ScInN2 (P4/mmm) by PET-OMat-S (machine-learned potential) -> shear modulus (Hill average) 111.2 GPa, Young's modulus (Hill average) 275.9 GPa, elastic constant C11 356.9 GPa, elastic constant C12 66.43 GPa, elastic constant C13 119.5 GPa, elastic constant C33 271.6 GPa
ThAu2 (P6/mmm) by SevenNet-0 (machine-learned potential) -> volume 23 Å³ per atom; vs measured: volume 22.06 Å³/atom (diffraction)
SnGe2Se3 (Cm) by DFT (PBE) -> mean distance from the Se site to its first shell of neighbours 2.914 Å
P, 2D slab, uniaxial strain of +1.6% parallel to the shortest primitive vector, no Poisson relaxation by DFT (PBEsol) -> mean distance to the nearest neighbour 2.233 Å, height between the outermost atoms 2.118 Å, shortest distance from P to its first shell of neighbours 2.233 Å, longest distance from P to its first shell of neighbours 2.241 Å
W2GeSi3 (Amm2), ε_biax = -2.25% in the (001) plane, all other strains zero by DFT-LDA (remark: doubtful) -> density of states within about 0.2 eV of the Fermi level 0.123 states/eV per atom
baddeleyite-type TaNO by SevenNet-0 (machine-learned potential) -> lowest optical phonon at the zone centre (negative if imaginary) 88.26 cm⁻¹
cobalt germanide (CoGe2) (Cmce) by SevenNet-0 (machine-learned potential) -> formation energy -0.2 eV per atom
yttrium chromium oxide (YCrO3) (Pnma) by BLYP (remark: not the ground state) -> magnetic moment 0.6 μB per atom
CuSbTe2 (P3m1) by PET-OMat-S (machine-learned potential) -> volume 32 Å³ per atom
ZrSi2GeO8 (P-1) by DFT (PBEsol) -> volume 9 Å³ per atom
mercury zinc sulfide (HgZnS2) (P3m1) by optB88-vdW -> hole mass (harmonic mean over directions) 0.203 m_e, shear modulus (Hill average) 14.29 GPa, Young's modulus (Hill average) 40.04 GPa, elastic constant C11 79.13 GPa, elastic constant C12 54.91 GPa
Zn3Sb2O8 (C2/c) by vdW-DF2 -> calculated smallest direct gap 1.492 eV